Simulation summary

[HSE06] rhombohedral ordered Mg0.2Zn0.8S [R3m, #160] (remark: doubtful: it includes the strain energy of another functional's geometry): formation energy = -1.09 eV/atom
[r²SCAN+D4] monoclinic Ca2MgN2 [Cc, #9]: mean electronic relative permittivity = 5.968, long-wavelength refractive index (mean over directions) = 2.443
[PBEsol] ZrTiN [Cmmm]: longitudinal speed of sound in a polycrystal = 7.582 km/s, transverse speed of sound in a polycrystal = 4.301 km/s, elastic Debye temperature = 592.9 K
[HISS] rhombohedral B2O6SrY [R-3, #148] (remark: without LO-TO splitting): highest zone-center phonon frequency = 1287 cm-1
[MS-B86bl] tetragonal AsCu3Se4 [I-42m, #121]: density of states within about 0.2 eV of the Fermi level = 0.261 states/eV per atom
[OFR2] D019 InSc3: volume = 22.8 Å³/atom; vs experimental value: volume 23.13 Å³/atom (diffraction)
[r2SCAN] tetragonal K2O [P4_2/mnm, #136] (remark: doubtful): hole mass (harmonic mean over directions) = 4.042 m_e
[PET-OMat-S (machine-learned potential)] monoclinic Fe5Ga [C2/m, #12]: volume = 11.8 Å³/atom
[r²SCAN+D3(BJ)] monoclinic AgAuFr2S2 [C2/m, #12]: volume = 34.2 Å³/atom
[PBEsol] O2Ti-II, under uniaxial strain of +2.4% in the [010] direction: calculated band gap = 2.62 eV; vs experimental value: O2Ti (Pbcn): band gap 3.18 eV (powder, nanostructure, valence-loss EELS and UV-VIS diffuse reflectance)
[PBEsol] GeC [P-6m2], -3% biaxial strain in the (0001) plane: volume = 11.4 Å³/atom
[optB88-vdW] trigonal S3Se3Sn2Ti [P3m1, #156] (remark: doubtful: the gap is so narrow that the bands may be inverted): hole mass (harmonic mean over directions) = 0.201 m_e